Q: What does DFT (r2SCAN) give for a Nb3WMo6(10-2) slab [P21/m]?
A: The surface energy is 2.92 J/m2.

Q: What does DD-RSH-CAM with spin-orbit coupling give for ordered GaAs0.75P0.25 [P-43m]?
A: The calculated band gap is 1.70 eV.
In the lab, GaAs0.75P0.25 (alloy, F-43m) shows a band gap of 1.72 eV (film, photoluminescence).

Q: What does DFT (r2SCAN) give for CaPb3Se4 [Cmmm]?
A: The shear modulus is 30 GPa and the Young's modulus is 74 GPa.

Q: What does DFT (r2SCAN) give for a Zn16Si7CO32(11-1) slab [Cm]?
A: The surface energy is 0.97 J/m2.

Task: estimate the DFT (r2SCAN) result for an Ag8Zn3Sc4ZrF28(100) slab [P1].
Answer: surface energy 0.40 J/m2

Task: estimate the DFT (r2SCAN) result for PtSnS [Pca21].
Answer: energy of formation -0.66 eV/atom

Task: estimate the r2SCAN+rVV10 result for AgZn2InTe4 [I-4].
Answer: calculated least direct gap 0.89 eV

Task: estimate the DFT (r2SCAN) result for CoIr [I41/amd].
Answer: net moment 0.94 μB/atom